HfZrCl8 (P2), biaxially strained by +2% in the (100) plane / LDA (remark: doubtful) / hole conductivity effective mass (directional harmonic mean): 2.012 m0
TaSn2S3Se3 (P3m1) / LDA / density of states within about 0.2 eV of the Fermi energy: 0.235 states/eV per atom
MgZnSe2 (R-3m) / PBE / electron effective mass m*: 0.21 m0
B4N3P (Pmm2), under uniaxial strain of +3.6% in the [010] direction / PBEsol / largest N–ligand distance in the first coordination shell: 1.700 Å / mean transverse strain ε_trans: -0.610 %
Ni6BSi2 (P-62m), biaxially strained by +1.6% in the (10-10) plane / PBE / density of states within about 0.2 eV of the Fermi energy: 0.459 states/eV per atom / energy relative to the unstrained structure: 4.328 meV/atom / ⟨σ∥⟩ (tension positive): 4.143 GPa
Mg6CdZnS8 (Cmmm) / revPBE+D3 / formation energy: -1.42 eV/atom
full-Heusler TiCo2Sn / PBE (remark: doubtful: the average over energy may be far from the value at the Fermi level itself, and can even change the other way) / DOS spin polarization near EF: 78.23 %
NbBiI (P3m1) / PBEsol / density of states within about 0.2 eV of the Fermi energy: 1.101 states/eV per atom / average band velocity magnitude at EF: 2.619 10⁵ m/s
wurtzite indium arsenide / r2SCAN / cell volume per atom: 28.5 Å³/atom; vs experiment: InAs (F-43m): volume 27.79 Å³/atom (diffraction)
dihafnium sulfide (Hf2S) (P6_3/mmc), biaxially strained by +0.75% in the (11-20) plane / PBE / a-axis length: 3.396 Å / lattice constant c: 11.88 Å / ρ: 10.97 g cm⁻³ / mean nearest-neighbour (NN) spacing: 2.637 Å / smallest first-neighbour distance of hafnium: 2.637 Å / largest Hf–ligand distance in the first coordination shell: 2.643 Å; vs experiment: unstrained Hf2S (P63/mmc): density 11 g/cm³ (x-ray); unstrained Hf2S (anti-2Ha-NbS2 type, P63/mmc): a = 3.37, c = 11.79 Å
KH2PO3S (Cm), biaxially strained by +0.5% in the (010) plane / optB88-vdW / computed smallest direct gap: 4.625 eV
MgScSe2I (I-4m2), +0.75% shear strain between [001] and [100] / HSE06 / computed smallest direct gap: 2.773 eV
VPt2S3Se3 (P3m1) / LDA / total magnetic moment per atom: 0.13 μ_B/atom
ScBiFe2O6 (R3), spin-restricted / vdW-DF-cx / cell volume per atom: 10.4 Å³/atom
InGa2N3 (Cm), biaxially strained by +1% in the (100) plane / PBE / hole conductivity effective mass (directional harmonic mean): 0.202 m0 / energy relative to the unstrained structure: 2.129 meV/atom / ⟨σ∥⟩ (tension positive): 2.679 GPa
olivine lithium iron phosphate, biaxially strained by +1% in the (001) plane / PBEsol / total magnetic moment per atom: 0.57 μ_B/atom; vs experiment: unstrained LiFePO4 (orthorhombic olivine, Pnma): saturation moment per atom 0.6286 μB (single crystal, in a saturating field, 5 K, pulsed-field magnetization)
RuBiFe2O6 (R3) / PET-OMat-S (machine-learned potential) / G_Hill: 48.09 GPa / Hill-averaged Young's modulus: 130.3 GPa / c11: 240.8 GPa / c12: 143.8 GPa / c13: 109.7 GPa / c33: 171.0 GPa
ZnHgSeTe (Pmm2), biaxially strained by +4.5% in the (001) plane / PET-MAD-S 1.6+D3(BJ) (machine-learned potential) / energy relative to the unstrained structure: 17.05 meV/atom / ⟨σ∥⟩ (tension positive): 2.090 GPa
Ta2VSi6 (C222), (001) in-plane biaxial strain of +3%, no out-of-plane cell relaxation / LDA / density of states within about 0.2 eV of the Fermi energy: 0.403 states/eV per atom
SnSi7C8 (R3m), under uniaxial strain of -1% in the [11-20] direction / PBE (remark: doubtful: the gap is so narrow that the bands may be inverted) / electron effective mass m*: 0.44 m0
ruthenium dioxide (RuO2) (I4_1/amd) / HSEsol / computed E_gap: 0.00 eV; vs experiment: RuO2 (rutile, P42/mnm): band gap 0 eV (metallic, no gap)
CaSnBi2 (P4/mmm) / r2SCAN / ρ: 8.101 g cm⁻³ / mean nearest-neighbour (NN) spacing: 3.424 Å / a-axis length: 5.066 Å / lattice constant c: 4.606 Å / average distance from the Bi site to its 12 nearest neighbors: 3.476 Å
NiCd3 (Pm-3m) / PET-OMat-S (machine-learned potential) / G_Hill: 15.38 GPa / Hill-averaged Young's modulus: 43.68 GPa / c11: 95.45 GPa / c12: 89.15 GPa / c44: 37.50 GPa / ν (Hill average): 0.420
Li4SrSe2Cl2 (P4/mmm) / PET-MAD-S 1.6 (machine-learned potential) / G_Hill: 10.35 GPa / Hill-averaged Young's modulus: 27.47 GPa / c11: 48.24 GPa / c12: 14.24 GPa / c13: 16.62 GPa / c33: 46.38 GPa